Calculated properties

formula, space group, case, method, calculated bandgap energy [eV], experiment
MgCdPI, P3m1, -1% biaxial strain in the (0001) plane, r2SCAN+D3(BJ), 0.8, -
calcium difluoride, "P4/mmm, no. 123", -, PW91, 5.2, CaF2 (Fm-3m): band gap = 11.8 eV
ZrRuNiSi2, "I-4m2, no. 119", -, revPBE, 0.0, -
SrCd4S5, "R-3m, no. 166", -, DFT (LDA), 0.6, -
InScNAs, P3m1, on the lattice of InGaNAs, WC, 0.0, -
SnPb3Se4, "Pm-3m, no. 221", -, DFT (LDA), 0.0, -
Ca2AlAsO6, "Fm-3m, no. 225", pressure: 6 GPa, DFT-r2SCAN, 3.2, -
titanium(II) selenide, "P6_3/mmc, no. 194", in the unit cell of TiS, DFT (LDA), 0.0, -
Ga2AlN3, P3m1, P3m1 order with 17% unlike pairs, DFT-HSE06, 3.7, "Ga2AlN3 (alloy, P63mc): band gap = 4.09 eV (film, photoluminescence peak)"
GeSi3, "R3m, no. 160", "biaxial ε∥ = +1.5%, (0001) plane", GW (G0W0@PBE), 1.0, -
2H-moly disulfide, "P6_3/mmc, no. 194", pressure: 1 GPa, B3PW91, 1.8, -
rock salt strontium monoxide, -, pressure: 8 GPa, HSE06@PBE, 5.0, "SrO (rock-salt, Fm-3m) at ambient pressure: band gap = 5.9 eV"
Ta3Mn3Sb2, "Pmm2, no. 25", "biaxial ε∥ = -1.2%, (010) plane", DFT-PBE, 0.0, -
MgTe, F-43m, at 3 GPa, PBE0@PBE, 4.1, MgTe (F-43m) at ambient pressure: band gap = 3.6 eV
2H-WSSe, -, -, HSE06@PBE, 1.2, "WSSe (P3m1): optical gap = 1.9 eV (film, 1 layer, 0 K, photoluminescence)"
YInN2, "R-3m, no. 166", -, DFT-PBE, 1.7, -